First-principles data

When Mg$_3$Au$_5$ (P4/mmm, No. 123) is calculated with DFT (r2SCAN), the G-modulus is 25.9 GPa, the Young's modulus is 71.8 GPa, the Poisson ratio (ν) is 0.38, the mass density is 12.5 g/cm3, the incompressibility K is 102 GPa and the universal elastic anisotropy (A$_U$) is 7.7.
When La4SnTeSe2 (Imma) is calculated with r²SCAN+rVV10, the G-modulus is 34.3 GPa, the Young's modulus is 87.2 GPa, the Poisson ratio (ν) is 0.27, the mass density is 6.35 g/cm3, the incompressibility K is 63.2 GPa and the universal elastic anisotropy (A$_U$) is 2.1.
When Na$_2$Ba$_6$Si$_4$O$_{15}$ (P2$_1$/c, No. 14) is calculated with DFT (r2SCAN), the G-modulus is 43.6 GPa, the Young's modulus is 111 GPa, the Poisson ratio (ν) is 0.28, the mass density is 4.93 g/cm3, the incompressibility K is 82.1 GPa and the universal elastic anisotropy (A$_U$) is 0.06.
We ran DFT (r2SCAN) on CuZn$_2$WO$_6$ (P1, No. 1) and found that its G-modulus is 50.0 GPa, its Young's modulus is 130 GPa, its Poisson ratio (ν) is 0.30, its mass density is 7.15 g/cm3, its incompressibility K is 74.4 GPa and its universal elastic anisotropy (A$_U$) is 3.4.
We ran DFT (r2SCAN) on hexagonal GdInO$_3$ and found that its G-modulus is 61.7 GPa, its Young's modulus is 163 GPa, its Poisson ratio (ν) is 0.32, its mass density is 7.38 g/cm3, its incompressibility K is 154 GPa and its universal elastic anisotropy (A$_U$) is 0.08.
When AgNbO$_3$ (Pm$\bar{3}$m, No. 221) is calculated with DFT (r2SCAN), the G-modulus is 92.5 GPa, the Young's modulus is 242 GPa, the Poisson ratio (ν) is 0.31, the mass density is 6.65 g/cm3, the incompressibility K is 213 GPa and the universal elastic anisotropy (A$_U$) is 1.1. When AgNbO3 (perovskite type) is measured, the density is 6.782 g/cm³ (X-ray cell volume).
We ran DFT (r2SCAN) on ZrTi$_3$Sb$_2$P$_2$ (P3m1, No. 156) and found that its G-modulus is 74.8 GPa, its Young's modulus is 186 GPa, its Poisson ratio (ν) is 0.24, its mass density is 5.96 g/cm3, its incompressibility K is 120 GPa and its universal elastic anisotropy (A$_U$) is 0.66.
When α-quartz-type BPO$_4$ is calculated with DFT (r2SCAN), the G-modulus is 88.7 GPa, the Young's modulus is 203 GPa, the Poisson ratio (ν) is 0.15, the mass density is 3.05 g/cm3, the incompressibility K is 94.2 GPa and the universal elastic anisotropy (A$_U$) is 0.42. As measured, it has a density of 3.05 g/cm³ (quartz type, sink-float). As measured, BPO4 (I-4) has a bulk modulus of 56 GPa (powder, high-pressure X-ray diffraction).
We ran DFT (r2SCAN) on Zr5Mn4Zn (P4/mmm) and found that its G-modulus is 49.8 GPa, its Young's modulus is 126 GPa, its Poisson ratio (ν) is 0.26, its mass density is 6.53 g/cm3, its incompressibility K is 89.0 GPa and its universal elastic anisotropy (A$_U$) is 0.84.
When Zn$_3$SnS$_2$F$_6$ (P$\bar{3}$m1, No. 164) is calculated with DFT (r2SCAN), the G-modulus is 24.9 GPa, the Young's modulus is 63.0 GPa, the Poisson ratio (ν) is 0.27, the mass density is 4.52 g/cm3, the incompressibility K is 43.4 GPa and the universal elastic anisotropy (A$_U$) is 0.30.
When NiGa$_2$Se$_4$ (P1, No. 1) is calculated with DFT (r2SCAN), the G-modulus is 18.9 GPa, the Young's modulus is 49.3 GPa, the Poisson ratio (ν) is 0.31, the mass density is 5.13 g/cm3, the incompressibility K is 41.8 GPa and the universal elastic anisotropy (A$_U$) is 1.5.
We ran DFT (r2SCAN) on La4Pd3Pt (Pmm2) and found that its G-modulus is 19.2 GPa, its Young's modulus is 53.1 GPa, its Poisson ratio (ν) is 0.38, its mass density is 8.70 g/cm3, its incompressibility K is 74.6 GPa and its universal elastic anisotropy (A$_U$) is 0.59.